Calculations on a WSiC$_2$(11-20) slab (P6$_3$mc) (4.7-Å-thick slab) with DFT (r2SCAN) yield a work function of 4.70 eV.

Calculations on Al2SnO5 (Cmcm) with DFT-PBEsol yield a calculated energy band gap of 3.27 eV.

With DFT-PBE, we obtain for an AlBNP(11-20) slab (P3m1) (11.1-Å-thick slab) an E$_{vac}$ − E$_{VBM}$ of 4.98 eV.

Calculations on the (10-10) surface of wurtzite GaN (P63mc) (11.0 Å film) with PBEsol+D3(BJ) (remark: doubtful: it includes the strain energy of another functional's geometry) yield a surface energy γ of 2.34 J/m².

Calculations on MgPtZn (Imma) with PET-MAD-S 1.6 (machine-learned potential) yield an average volume per atom of 16.1 Å3/atom.

Calculations on a W$_2$Mo$_3$(0 1 0) slab (Fmmm) (4.4-Å-thick slab) with PET-OMat-S (machine-learned potential) yield a surface energy γ of 2.81 J/m².

With DFT-PBEsol, we obtain for ilmenite-type LiTaO$_3$ (R-3) a calculated energy band gap of 4.40 eV. In the lab, LiTaO3 (R3c) shows a band gap of 4.8 eV (powder, UV-vis diffuse reflectance).

With HSE06@PBE, we obtain for double perovskite Cs$_2$AgInF$_6$ (Fm-3m) a calculated E$_g$^dir of 4.050 eV.

With DFT-PBEsol, we obtain for CoCuSi$_2$ (Pmn2$_1$) an average volume per atom of 12.1 Å3/atom.

With rev-vdW-DF2, we obtain for Ge$_2$Bi$_3$SbTe$_8$ (Pm) an average volume per atom of 32.2 Å3/atom.

Calculations on a WMo$_2$(11-20) slab (P-3m1) (9.0-Å-thick slab) with DFT-PBE yield a work function of 4.68 eV.

Calculations on an In$_2$GaAl$_2$As$_5$(0 1 0) slab (Cm) (8.3-Å-thick slab) with DFT-PBEsol yield an electron affinity (EA) of 4.09 eV.

With AM05, we obtain for a NiCu(0 0 1) slab (C2/m) (12.6-Å-thick slab) (remark: doubtful: it includes the strain energy of another functional's geometry) a surface energy γ of 2.51 J/m².

With DFT-PBEsol, we obtain for Al$_4$As$_3$P (P-43m) a formation energy per atom of -0.47 eV atom⁻¹.

With DFT (LDA), we obtain for a TiP(11-20) slab (P6$_3$/mmc) (6.9-Å-thick slab) (remark: doubtful: it includes the strain energy of another functional's geometry) a surface energy γ of 2.07 J/m².

With r²SCAN+D3(BJ), we obtain for In7Sb7S7PTe13 (R3) a calculated maximum gap around the Fermi energy of 0.417 eV and a calculated HOMO-LUMO energy gap ΔE$_{HL}$ of 0.000 eV.

Calculations on IrSn$_2$ (Fm-3m) with DFT-PBEsol yield a near-Fermi-level density of states (DOS, window half-width ≈ 0.2 eV) of 0.445 states/eV per atom and a Fermi-surface average of v$_F$ of 7.433 10⁵ m/s.

With MS2, we obtain for a Zn$_2$SnO$_4$(0 1 0) slab (Pbam) (14.6-Å-thick slab) a calculated energy band gap of 1.55 eV.

Calculations on a sheet of ZrPt2Se3Te3 (Cm) (2 layers) with r²SCAN+D3(BJ) yield an energy of cleavage of 0.43 J/m².

With HSE06@PBE, we obtain for a neutral O vacancy (site 1 of 2) in Na2LiN3O6 (Cm) (24-atom cell) (remark: doubtful) a calculated maximum gap around the Fermi energy of 2.607 eV.

With DFT (r2SCAN), we obtain for a LiGaO$_2$(0 0 1) slab (I4$_1$/amd) (8.5-Å-thick slab) an electron affinity (EA) of 3.74 eV.

Calculations on a neutral Sc-on-In antisite (site 2 of 2) in YSc3In2N6 (Pmm2) (24-atom cell) with DFT-PBEsol yield an average outward displacement of the defect's nearest neighbors of -0.059 Å and a maximum change in position of a host atom of 0.086 Å.

Calculations on the point defect P$_\text{Se}$ in Sn$_2$SeO$_3$ (R-3m) (1 out of 4) with DFT (r2SCAN) yield a lattice constant a of 6.895 Å, a length of lattice vector c of 15.03 Å, a mean dopant–neighbour distance over the 3 closest atoms of 2.546 Å and a per-atom volume change ΔV/V$_0$ of 0.490 %.

Calculations on ZnCd$_3$O$_4$ (P-43m) with DFT-PBE yield an average volume per atom of 15.6 Å3/atom.

Calculations on TaNbAl6 (C2/m) with DFT-PBEsol (remark: without LO-TO splitting) yield a highest-frequency Γ mode without LO–TO splitting of 370 cm⁻¹.

Calculations on Hf3N4 (Fd-3m) with HSE06@PBE yield a calculated energy band gap of 2.00 eV. Experiment gives Hf3N4 (cubic (c-Hf3N4), I-43d) a band gap of 1.8 eV.

Calculations on the neutral point defect Va$_\text{Al}$ (site 1 of 3) in GaAl$_3$O$_6$ (Cm) (30-site supercell) with DFT-PBE yield an average outward displacement of the defect's nearest neighbors of 0.163 Å and a maximum change in position of a host atom of 0.194 Å.

Calculations on a sheet of GeS with DFT (LDA) yield an electron affinity (EA) of 3.54 eV.

Calculations on a w-BN(11-20) slab (P6$_3$mc) (12.8-Å-thick slab) with non-SCC DFTB+LJ (tight binding) yield a surface energy γ of 1.49 J/m².

Calculations on MnSb (P63/mmc) with DFT-PBEsol yield a near-Fermi-level density of states (DOS, window half-width ≈ 0.2 eV) of 0.725 states/eV per atom, a Fermi-surface average of v$_F$ of 3.770 10⁵ m/s, a DOS spin polarization near E$_F$ of -23.06 % and a max. atomic spin moment m$_s$ of 3.033 Bohr magnetons. Experimentally, it has an ordered moment of 3.3 μB (powder, for Mn, 293 K, form factor extrapolated to H = 0, neutron diffraction).

With HSE06@PBE, we obtain for a neutral O interstitial in InGa2P3 (P3m1) (24-atom cell) a calculated maximum gap around the Fermi energy of 1.755 eV and a calculated HOMO-LUMO energy gap ΔE$_{HL}$ of 1.755 eV.

With DFT-PBE, we obtain for a Ti(0001) slab (P6/mmm) (12.1-Å-thick slab) a near-Fermi-level density of states (DOS, window half-width ≈ 0.2 eV) of 0.971 states/eV per atom.